Computed values

hexagonal ordered CdS0.5Se0.5 (P63mc), (10-10)-oriented surface, 7.3 Å film
functional: DFT-PBEsol
conduction band minimum below the vacuum level: 4.61 eV

lithium niobate-type ZnGeO3, (11-20)-oriented surface, 5.1 Å film
functional: DFT-PBE
conduction band minimum below the vacuum level: 5.33 eV

rock-salt SrTe (Fm-3m), (110) surface, 4.8 Å film
functional: RPBE
conduction band minimum below the vacuum level: 2.29 eV
experiment: SrTe (Fm-3m): electron affinity 2.4 eV (temperature dependence of conductivity and thermionic emission)

GeCrTe3, chromium-site scandium (Sc(Cr)) in a sheet, 1 in 6
functional: DFT-PBEsol
conduction band minimum below the vacuum level: 4.61 eV

hexagonal WS2 (P63/mmc), 2D sheet, 2 layers
functional: RPBE
conduction band minimum below the vacuum level: 3.63 eV
experiment: WS2 (R3m): electron affinity 3.62 eV (film, 1 layer, inverse photoemission with UPS)

chalcopyrite CuGaS2 (I-42d), (110) surface, 7.5 Å film
functional: PBEsol+D3
conduction band minimum below the vacuum level: 3.72 eV

orthorhombic GaAl2P2As (Imm2), (100)-oriented surface, 11.7 Å film
functional: DFT-PBE
conduction band minimum below the vacuum level: 4.33 eV

trigonal ZnSiN2 (P3m1), (11-20)-oriented surface, 6.1 Å film
functional: HSE06@PBE
conduction band minimum below the vacuum level: 3.66 eV

zinc-blende GaP (F-43m), (110)-oriented surface, 3.8 Å film
functional: revPBE
conduction band minimum below the vacuum level: 3.47 eV
experiment: electron affinity 3.45 eV (single crystal, (110) face, cleaved surface, approximate preliminary value, photoemission)

MgInAlO4 (R3m), (11-20) surface, 6.6 Å film
functional: DFT-PBE
conduction band minimum below the vacuum level: 4.03 eV

B1 PbSe, (001)-oriented surface, 12.4 Å film
functional: SCAN
conduction band minimum below the vacuum level: 3.40 eV
experiment: PbSe (Fm-3m): electron affinity 4.2 eV

zinc-blende AlN, (110)-oriented surface, 6.2 Å film
functional: HSE03
conduction band minimum below the vacuum level: 3.04 eV
experiment: AlN (wurtzite, P63mc): electron affinity 1.9 eV (298 K)